First-principles data

crystal  space group  functional  bare plasma frequency ωpl [eV]  root-mean-square Fermi velocity [×10⁵ m/s]  resistivity–mean free path product (ρλ) [×10⁻¹⁶ Ω m²]  ħω_p,min [eV]  maximum plasma energy ħω_p [eV]  product of bulk resistivity and mean free path (ρ0λ) along the optimal axis [×10⁻¹⁶ Ω m²]  measured
NbNiSb  Pnma  DFT (r2SCAN)  1.60  4.07  80.9  1.49  1.66  76.9  -
rhombohedral Ir  No. 166  DFT (r2SCAN)  8.49  6.22  4.66  7.38  8.99  4.28  Ir (Fm-3m): product of resistivity and mean free path 3.8 10⁻¹⁶ Ω m² (film, 295 K, by Fuchs' model, Fuchs-Sondheimer fit of resistivity against thickness)